Calculated properties

pyrite-type MgSe2 [Pa-3] / PET-OMat-S (machine-learned potential) / average lattice thermal conductivity at room temperature 5.765 W/(m·K) / directionally averaged lattice thermal conductivity at room temperature without isotope scattering 6.143 W/(m·K)
GeSeSnTe [Cm] / DFT-PBEsol / Voigt–Reuss–Hill shear modulus 19.74 GPa / Young's modulus (Voigt–Reuss–Hill average) 49.36 GPa / maximum zone-centre vibrational frequency of the computational cell 203.0 1/cm / Hill-averaged Poisson ratio 0.250 / longitudinal wave velocity of the polycrystalline aggregate 3.076 km s⁻¹ / polycrystalline transverse sound velocity 1.776 km s⁻¹
tetragonal SiS2 [I-42d], -3% uniaxial strain along [001] / DFT (r2SCAN) / lattice parameter a 5.629 Å / length of lattice vector c 8.433 Å / ρ_calc 2.292 g/cm^3 / average nearest-neighbor distance ⟨dNN⟩ 2.134 Å / shortest center-to-vertex distance in the S coordination polyhedron 2.134 Å / maximum distance from S to its first-shell neighbors 2.134 Å [measured: unstrained SiS2 (I-42d): a = 5.42, c = 8.718 Å (X-ray diffraction); unstrained SiS2 (Ibam): density 2 g/cm³]
BrF₃K₂Pd [Amm2] / RPA@r2SCAN (remark: doubtful: it includes the strain energy of another functional's geometry) / ΔEf -2.09 eV/atom
Hf₈Pd [I4/mmm], at p = 3 GPa / DFT-PBEsol / mean density of states in a window of roughly ±0.2 eV centred on EF 1.334 states/eV per atom
Mg₂O₃Zn [C2/c] / DFT (r2SCAN) / ΔEf -2.50 eV/atom
CdLuNO [Pmma], in the MgLuNO lattice / DD-RSH-CAM / computed band gap 2.37 eV
Pt2Si3Ge [Pm] / vdW-DF3-opt2 / volume per atom 16.5 Å^3/atom